DFT results

Within PET-OMat-S (machine-learned potential), tetragonal CaPdNiP2 (calcium palladium nickel phosphide) [I-4m2, #119] is found to have a ΔE_f of -0.82 eV atom⁻¹.
Within vdW-DF3-opt1, tetragonal CuZn2Ga intermetallic [P4/mmm, #123] is found to have a ΔE_f of 0.00 eV atom⁻¹.
Within DFT (r2SCAN), tetragonal Ba2ScAgO4 (barium scandium silver oxide) [P4/mmm, #123] is found to have a ΔE_f of -2.72 eV atom⁻¹.
Rb2ZnGeTe4 [I-42m] was studied in MS2 (remark: doubtful: it includes the strain energy of another functional's geometry), where its ΔE_f equals -0.62 eV atom⁻¹.
Cd4SSeTe2 [R3m] was studied in DFT-PBEsol, where its ΔE_f equals -0.46 eV atom⁻¹.
tetragonal Na2CdSiSe4 [I-4, #82] was studied in DFT (r2SCAN), where its ΔE_f equals -0.93 eV atom⁻¹.
monoclinic Sr2ZnAsBi [P2_1/m, #11] was studied in PET-OMAD-S+D3(BJ) (machine-learned potential), where its ΔE_f equals -0.81 eV atom⁻¹.
Within TM, triclinic SnPbC2Si8 [P1, #1] (remark: doubtful: it includes the strain energy of another functional's geometry) is found to have a ΔE_f of 0.28 eV atom⁻¹.
tetragonal carbon tet [I-42m, #121] was studied in vdW-DF-cx, where its ΔE_f equals -0.31 eV atom⁻¹.
BaSr2Tl3S3Cl3 [Cm] was studied in DFT (LDA) (remark: doubtful: it includes the strain energy of another functional's geometry), where its ΔE_f equals -1.67 eV atom⁻¹.
monoclinic Ge3Pb3C2 [Cm, #8] was studied in r2SCAN+SOC, where its ΔE_f equals 0.71 eV atom⁻¹.
Within DFT (r2SCAN), trigonal copper germanium selenide [P31m, #157] is found to have a ΔE_f of -0.21 eV atom⁻¹. When Cu2GeSe3 (Cc) is measured, the formation enthalpy is -173.9 kJ/mol (powder, 298 K, EMF with a solid Cu+ electrolyte).
Within DFT (r2SCAN), tetragonal Rh4Zn3Al intermetallic [I4/mmm, #139] is found to have a ΔE_f of -0.65 eV atom⁻¹.
monoclinic CuAl2Se3I [Cm, #8] was studied in DFT (LDA), where its ΔE_f equals -0.75 eV atom⁻¹.
tetragonal AgAuCdSiS4 [I-4, #82] was studied in PET-OMat-S (machine-learned potential), where its ΔE_f equals -0.38 eV atom⁻¹.
Within rMS-RPBEl, tetragonal BaSrCa2Li intermetallic [P4/mmm, #123] is found to have a ΔE_f of 0.11 eV atom⁻¹.
Within hybrid DFT (HSE06), cubic Hf3TaO (hafnium tantalum oxide) [Pm-3m, #221] is found to have a ΔE_f of -1.03 eV atom⁻¹.
monoclinic Cs3KAg2As2 (cesium potassium silver arsenide) [Pm, #6] was studied in DFT (r2SCAN), where its ΔE_f equals -0.48 eV atom⁻¹.
tetragonal BeCdHg2Te4 (beryllium cadmium mercury telluride) [P-42m, #111] was studied in PET-OMAD-S+D3(BJ) (machine-learned potential), where its ΔE_f equals -0.14 eV atom⁻¹.
Within DFT-PBEsol, ZrNbAlC [P63mc] is found to have a ΔE_f of -0.66 eV atom⁻¹.
orthorhombic Sc4As3Se [Cmmm, #65] was studied in MS0 (remark: doubtful: it includes the strain energy of another functional's geometry), where its ΔE_f equals -1.57 eV atom⁻¹.
Within AM05, rhombohedral K3SbTe3 [R3m, #160] (remark: doubtful: it includes the strain energy of another functional's geometry) is found to have a ΔE_f of -0.71 eV atom⁻¹.
monoclinic Cs2LaBiS4 (cesium lanthanum bismuth sulfide) [P2/m, #10] was studied in SevenNet-l3i5 (machine-learned potential), where its ΔE_f equals -1.33 eV atom⁻¹.
monoclinic As2O2S [C2/c, #15] was studied in DFT-PBEsol, where its ΔE_f equals -0.73 eV atom⁻¹.
tetragonal HfZrBi intermetallic [I4/mmm, #139] was studied in DFT-PBEsol, where its ΔE_f equals -0.24 eV atom⁻¹.
Within WC, monoclinic FeNi2Te4 (iron nickel telluride) [C2/m, #12] (remark: doubtful: it includes the strain energy of another functional's geometry) is found to have a ΔE_f of -0.03 eV atom⁻¹.
tetragonal ScZrTi2P2 (scandium zirconium titanium phosphide) [I4mm, #107] was studied in DFT (r2SCAN), where its ΔE_f equals -1.27 eV atom⁻¹.
Within PET-OMAD-S (machine-learned potential), rhombohedral Pb3Ge2Se2Te3 [R3m, #160] is found to have a ΔE_f of -0.31 eV atom⁻¹.
Within DFT-PBEsol, LiBaBi [P4/nmm] is found to have a ΔE_f of -0.89 eV atom⁻¹.
rhombohedral Mg3Zn2Se5 (magnesium zinc selenide) [R-3m, #166] was studied in DFT (r2SCAN), where its ΔE_f equals -1.07 eV atom⁻¹.
Within hybrid DFT (HSE06), cubic spinel In5AgS8 [F-43m, #216] is found to have a ΔE_f of -0.65 eV atom⁻¹.
triclinic Tl2H2TeSe [P-1, #2] was studied in N12 (remark: doubtful: it includes the strain energy of another functional's geometry), where its ΔE_f equals -0.02 eV atom⁻¹.